Simulation summary

[PBE0] trigonal Al6PAs2Sb3 (No. 156): computed largest energy gap near the Fermi level = 1.788 eV, computed occupied-unoccupied gap = 1.788 eV
[DFT (r2SCAN)] alpha-GeTe (R3m), Sb substituting for Te, 1 in 16: computed largest energy gap near the Fermi level = 0.224 eV, computed occupied-unoccupied gap = 0.000 eV [expt.: undoped GeTe (distorted rock salt, R3m): band gap 0.6 eV]